First-principles data

Ni3Co in P63/mmc, hexagonal
functional: HSE
net spin moment: 1.08 μB/atom
experiment: Ni3Co (Fm-3m): saturation moment per atom 0.9 μB (extrapolated to 0 K and infinite field, magnetic induction)

Mn5Ir in P4/mmm, tetragonal
functional: LDA
remark: doubtful
net spin moment: 0.35 μB/atom

CoNi3Cu4 in P4mm, tetragonal
functional: OFR2
net spin moment: 0.40 μB/atom

VFe8 in I4/mmm, tetragonal
functional: TM
remark: doubtful
net spin moment: 1.78 μB/atom

BaFePdP2 in F222
functional: BLYP
net spin moment: 0.00 μB/atom

β-uranium disilicide
functional: HSE
net spin moment: 0.86 μB/atom

CeIrSn3 in I4mm, tetragonal, keeping the CeIrGe3 lattice
functional: r²SCAN
net spin moment: 0.15 μB/atom

CoPd2Zn in P4mm, tetragonal
functional: GGA-PBEsol
net spin moment: 0.45 μB/atom

Ni5Pd in P4/mmm, tetragonal
functional: r2SCAN+rVV10
net spin moment: 0.66 μB/atom

FePd3 in Pmmn, orthorhombic, magnetic ordering: 90° spiral
functional: LDA
net spin moment: 0.00 μB/atom
experiment: FePd3 (Pm-3m): net moment 1.1 μB/atom (reduced to 0 K, by magnetic induction measurements)

Mg2FeCu3 in R-3m
functional: GGA-PBEsol
remark: not the ground state
net spin moment: 0.39 μB/atom

MnPd2Al in P4/mmm, tetragonal
functional: EV93
remark: not the ground state
net spin moment: 1.05 μB/atom